| formula | space group | system | method | result | expt. |
|---|---|---|---|---|---|
| GeSi<sub>2</sub>C<sub>2</sub>Sn | #156 | - | LDA | lattice constant a 3.462 Å; lattice constant c 8.672 Å; density 5.008 g/cm³; mean distance to the nearest neighbour 1.976 Å | - |
| CrMnO4 | Cmmm | - | PBEsol | lattice constant a 6.206 Å; lattice constant b 6.212 Å; lattice constant c 2.852 Å; density 5.163 g/cm³; mean distance to the nearest neighbour 1.876 Å | - |
| GeS | - | sheet, +1.6% uniaxial strain in its plane, at right angles to a shortest lattice vector | PBEsol | lattice constant a 3.714 Å; mean distance to the nearest neighbour 2.378 Å; height between the outermost atoms 2.428 Å; shortest distance from Ge to its first shell of neighbours 2.378 Å; longest distance from Ge to its first shell of neighbours 2.497 Å; transverse strain in the plane -0.815 % | - |
| Hf<sub>3</sub>N<sub>2</sub>O<sub>3</sub> | #63 | - | PBEsol | lattice constant a 4.022 Å; lattice constant b 10.48 Å; lattice constant c 10.49 Å; density 9.186 g/cm³; mean distance to the nearest neighbour 2.083 Å; shortest distance from O to its first shell of neighbours 2.062 Å | - |
| Sn<sub>3</sub>TiS<sub>6</sub>Se<sub>2</sub> | #8 | -1.2% biaxial strain parallel to (001) | PBEsol | lattice constant a 12.22 Å; lattice constant b 7.419 Å; lattice constant c 7.184 Å; density 4.594 g/cm³; mean distance to the nearest neighbour 2.502 Å; shortest distance from S to its first shell of neighbours 2.363 Å | - |
| ordered W<sub>0.5</sub>Mo<sub>0.5</sub>O<sub>3</sub> | #4 | +1.5% [100] uniaxial strain | r2SCAN | lattice constant a 3.991 Å; density 5.644 g/cm³; mean distance to the nearest neighbour 1.783 Å; shortest distance from W to its first shell of neighbours 1.761 Å; longest distance from W to its first shell of neighbours 2.234 Å | - |
| NbTaAsP | #44 | +3% [100] uniaxial strain | PBEsol | lattice constant a 3.462 Å; lattice constant b 3.348 Å; lattice constant c 11.39 Å; density 9.551 g/cm³; mean distance to the nearest neighbour 2.554 Å; shortest distance from P to its first shell of neighbours 2.531 Å | - |
| InAl<sub>2</sub>N<sub>3</sub> (indium aluminum nitride) | #36 | -0.75% [001] uniaxial strain | r2SCAN | lattice constant a 3.234 Å; lattice constant b 17.21 Å; lattice constant c 5.114 Å; density 4.920 g/cm³; mean distance to the nearest neighbour 1.927 Å; shortest distance from In to its first shell of neighbours 2.119 Å | - |
| ordered Zr<sub>0.125</sub>Ti<sub>0.875</sub>Si | #38 | -1.6% biaxial strain parallel to (100) | PBEsol | lattice constant a 3.693 Å; lattice constant b 14.71 Å; lattice constant c 8.531 Å; density 4.664 g/cm³; mean distance to the nearest neighbour 2.591 Å; shortest distance from Si to its first shell of neighbours 2.534 Å | - |
| BaCuF4 | Cmc21 | +1% uniaxial strain along [100] | PBEsol | lattice constant a 4.390 Å; lattice constant b 13.90 Å; lattice constant c 5.550 Å; density 5.429 g/cm³; mean distance to the nearest neighbour 2.091 Å; shortest distance from Cu to its first shell of neighbours 1.917 Å | BaCuF4 (Cmc21): a = 4.476, b = 13.972, c = 5.551 Å (diffraction, on the paper's own axes) |
| intermetallic PdCuSn<sub>8</sub> | #21 | -2.4% [100] uniaxial strain | PBE | lattice constant a 6.340 Å; lattice constant b 11.99 Å; lattice constant c 6.498 Å; density 7.527 g/cm³; mean distance to the nearest neighbour 2.806 Å; shortest distance from Cu to its first shell of neighbours 2.801 Å | - |
| Sc<sub>3</sub>In<sub>2</sub>AlN<sub>6</sub> (scandium indium aluminum nitride) | #8 | - | PBEsol | lattice constant a 10.43 Å; lattice constant b 3.174 Å; lattice constant c 9.015 Å; density 5.852 g/cm³; mean distance to the nearest neighbour 2.168 Å; β of the conventional cell 115.3 ° | - |